Simulation summary

We ran r²SCAN+rVV10 on Rb2KPaI8 (P-1) and found that its calculated band-gap energy is 1.07 eV. We ran HSE06 on BiCu3Se4 (Pmn21) and found that its calculated band-gap energy is 0.00 eV. We ran HSE06 on CsICl6 (C2/c) and found that its calculated band-gap energy is 3.00 eV. When Cs2YP2S7 (C2) is calculated with HSE06, the calculated band-gap energy is 3.30 eV. When Sr5(AsO4)3Cl apatite is calculated with HSE06, the calculated band-gap energy is 5.96 eV. When KAuSe2 (P4/mbm) is calculated with HSE06, the calculated band-gap energy is 1.59 eV. We ran HSE06 on Na3PuO4(O2) (P21/c) and found that its calculated band-gap energy is 2.52 eV. We ran r2SCAN on Fe3Sn (I4/mmm) and found that its calculated band-gap energy is 0.00 eV. When Cu2CoO3 (Pmmn) is calculated with HSE06, the calculated band-gap energy is 3.17 eV. As measured, Cu2CoO3 (Pmmn) has a band gap of 1.34 eV (nanostructure, diffuse reflectance). We ran HSE06 on Y4SeS5 (Immm) and found that its calculated band-gap energy is 1.22 eV. We ran HSE06 on Ba2Sn3O8 (C2/m) and found that its calculated band-gap energy is 3.87 eV. We ran r²SCAN+rVV10 on C6H13NO4 (P2/c) and found that its calculated band-gap energy is 3.62 eV. When CaMg2Zn6 (Immm) is calculated with r2SCAN, the calculated band-gap energy is 0.00 eV. When K2NaGeF8 (P-1) is calculated with r2SCAN, the calculated band-gap energy is 2.34 eV. When Li2PuAsN (I4/mcm) is calculated with HSE06, the calculated band-gap energy is 0.73 eV. When ThRuAsN (P4/nmm) is calculated with HSE06, the calculated band-gap energy is 0.00 eV. We ran r2SCAN on Heusler Rh2MnSn and found that its calculated band-gap energy is 0.00 eV. When Cd2OS (Cmc21) is calculated with HSE06, the calculated band-gap energy is 1.07 eV. When Y3AlGe3 (Cmcm) is calculated with HSE06, the calculated band-gap energy is 0.00 eV. When Sr3GaSb3 (P21/c) is calculated with HSE06, the calculated band-gap energy is 0.79 eV. When Na2TiPoO6 (R3) is calculated with r2SCAN, the calculated band-gap energy is 1.89 eV. When pinchite (Hg5O4Cl2) is calculated with HSE06, the calculated band-gap energy is 1.42 eV. When Sr6Ag2O (P21/c) is calculated with HSE06, the calculated band-gap energy is 0.00 eV. When tavorite-type vanadium fluorophosphate is calculated with GW (G0W0@r²SCAN), the calculated band-gap energy is 2.22 eV.